Calculated properties

[LDA] ZrAg₃ (No. 129): DOS within ~0.2 eV of EF = 0.504 states/eV per atom
[PET-MAD-S 1.6 (machine-learned potential)] LiBrF₆ (No. 166): softest optical mode frequency at q = 0 (negative if unstable) = -132.8 cm⁻¹
[evGW0@r2SCAN] CsSbN2 (Fd-3m): calculated E_gap = 1.69 eV
[PET-OMat-S (machine-learned potential)] TiCr2RuC2 (P63/mmc) (remark: without LO-TO splitting): highest-frequency Γ mode without LO–TO splitting = 692 cm⁻¹
[PBEsol] CoNi (Pmma), at 10 GPa: net magnetic moment μ = 1.16 μ_B/atom [lab value: CoNi (alloy, Fm-3m) at ambient pressure: saturation moment per atom = 1.235 μB (magnetic induction)]
[r2SCAN] MnNi₁₀ (No. 12), uniaxial strain ε = +2.4% along [010]: DOS within ~0.4 eV of EF = 0.980 states/eV per atom, spin polarization near EF = -67.37 %, largest local magnetic moment (spin contribution) = 3.525 μ_B
[r2SCAN] Ga₅N₄P (No. 119), -0.5% biaxial strain parallel to (001): calculated E_gap = 0.00 eV
[SOGGA] CoNi7B4 (Amm2), +1% uniaxial strain along [001]: DOS within ~0.4 eV of EF = 0.727 states/eV per atom, spin polarization near EF = -7.22 %, largest local magnetic moment (spin contribution) = 0.504 μ_B
[LDA] TeAsI (C2/m): CBM effective mass = 0.23 m₀
[MACE-MPA-0 (machine-learned potential)] Ce₂CoRuSi₂ (No. 115) (remark: without LO-TO splitting): highest-frequency Γ mode without LO–TO splitting = 330 cm⁻¹
[optPBE-vdW] Fe₂CoPd₃ (No. 10): DOS within ~0.2 eV of EF = 0.929 states/eV per atom, spin polarization near EF = -70.37 %, largest local magnetic moment (spin contribution) = 2.966 μ_B
[MACE-MPA-0 (machine-learned potential)] BaLuFe₄O₇ (No. 82): mean atomic volume = 14.2 Å³ per atom